Compound & Symmetry & System & Functional & Remark & Result & measured \\
\hline
Ti$_{3}$C$_{2}$S & P6$_{3}$/mmc & - & r²SCAN & - & formation enthalpy -1.28 eV/atom & - \\
Ti5Al2C3 & R-3m & - & r²SCAN & - & shear modulus G 132 GPa; modulus of elasticity 309 GPa & - \\
FeNbTe$_{3}$ & P2$_{1}$/m & - & r²SCAN+rVV10 & - & maximum magnetic moment on an individual atom 2.85 μB; μ$_{0M}$ 0.00 T; energy change from FM to the most stable non-FM ordering -82 meV per magnetic atom & - \\
Fe$_{5}$Ga$_{2}$Si(10$\bar{2}$) surface & C2/m & - & r²SCAN & - & work function 4.45 eV & - \\
TmAgTe2 & P-421m & - & r²SCAN0 & - & formation enthalpy -1.20 eV/atom & - \\
CaBeSi$_{2}$As$_{4}$ & I$\bar{4}$ & - & HSE06 & - & calculated smallest direct gap 1.56 eV & - \\
SrTeO$_{3}$ & P2$_{1}$/m & - & diffusion Monte Carlo on cohesion (with LDA's fixed nodes, against r²SCAN) & - & diffusion Monte Carlo correction to the cohesive energy -0.14 eV/atom & - \\
MgAu$_{2}$SnS$_{4}$(100) surface & P2 & - & r²SCAN & perhaps lowered by a distortion & surface formation energy 0.25 J/m² & - \\
MgCuAs & F$\bar{4}$3m & - & derived from the RPA on a second structure type (on r²SCAN's orbitals) & - & absolute RPA energy difference relative to the ZrBeSi-type structure 38 meV per atom & - \\
NaLa(CO$_{3}$)$_{2}$(112) surface & Pmc2$_{1}$ & - & r²SCAN+rVV10 & - & surface formation energy 0.81 J/m² & - \\
Rh2FeSn & I4/mmm & - & r²SCAN & - & net magnetic moment μ 1.03 μ_B/atom & saturation moment per atom 0.925 μB \\
NaAgCdSe$_{2}$ & P3m1 & - & r²SCAN & - & density 5.51 g cm⁻³; decomposition energy (negative if stable) 16 meV per atom; cohesive energy per atom 2.75 eV/atom & - \\
CaZrN2 & I41/amd & - & HSE06 & - & calculated bandgap energy 0.94 eV & - \\
SiClF$_{3}$ & Cmc2$_{1}$ & - & HSE06 & - & calculated bandgap energy 8.03 eV & - \\
La$_{2}$Mn$_{3}$Cu$_{9}$As$_{7}$ & P$\bar{6}$ & - & r²SCAN & - & net magnetic moment μ 0.00 μ_B/atom & - \\
tetragonal TlInTe$_{2}$ & I4/mcm & - & AFQMC on cohesion (against r²SCAN+rVV10) & - & AFQMC correction to E$_{coh}$ -0.08 eV/atom & - \\
chalcopyrite ZnGeAs2 & I-42d & (211) surface & r²SCAN & - & surface formation energy 0.77 J/m² & - \\
LiAu$_{2}$Cd & I$\bar{4}$m2 & - & r²SCAN & - & formation enthalpy -0.41 eV/atom & - \\
Hg$_{3}$Te$_{2}$Cl$_{2}$ & I2$_{1}$3 & - & r²SCAN+rVV10 & - & shear modulus G 9 GPa; modulus of elasticity 24 GPa & - \\
orthorhombic La$_{2}$CoO$_{4}$ & Cmce & - & r²SCAN & - & shear modulus G 61 GPa; modulus of elasticity 160 GPa & - \\
Mg$_{2}$NbN$_{3}$ & P2$_{1}$/c & - & r²SCAN & - & calculated bandgap energy 1.62 eV & - \\
BaMg$_{2}$Al$_{2}$N$_{4}$ & Cm & - & AFQMC on the volume (with the RPA's size correction) & - & auxiliary-field QMC bulk modulus B 131.5 GPa; V$_{0}$ (AFQMC) 12.90 Å3/atom; ΔV/V (AFQMC − DFT) 0.5 % & - \\
Sb$_{2}$SiTe$_{4}$ & R$\bar{3}$m & - & r²SCAN+D4 & - & V/N 30.5 Å3/atom & - \\
Ni-diopside (CaNiSi$_{2}$O$_{6}$) & - & - & the RPA on the spins' coupling (on r²SCAN+U's orbitals) & too small to rank the orders & E$_{AFM}$ − E$_{FM}$ (RPA) -1 meV per magnetic atom & - \\